{"formula": "fluorite lead difluoride", "case": "pressurized to 2.5 GPa", "xc": "GGA-PBEsol", "remark": "without LO-TO splitting", "top zone-centre optical mode [1/cm]": 264, "experimental value": "PbF2 (Fm-3m) at ambient pressure: highest zone-centre phonon = 257 cm⁻¹ (300 K, Raman scattering)"}
{"formula": "SnSi3C2Ge2", "sg": "No. 6", "case": "pressurized to 5 GPa", "xc": "rev-vdW-DF2", "atomic volume [Å^3/atom]": 15}
{"formula": "nickel monosilicide", "sg": "No. 59", "xc": "r2SCAN meta-GGA", "vL (polycrystal) [km s⁻¹]": 6.755, "polycrystalline shear wave velocity [km s⁻¹]": 3.520, "Debye temperature ΘD from the average sound velocity [K]": 522.3, "experimental value": "NiSi (Pnma): Debye temperature = 497 K (single crystal, calorimetric, T^3 term of the low-temperature specific heat)"}
{"formula": "Ti3Nb2N5", "sg": "No. 166", "xc": "PET-MAD-S 1.6 (machine-learned potential)", "E_f [eV per atom]": -1.6}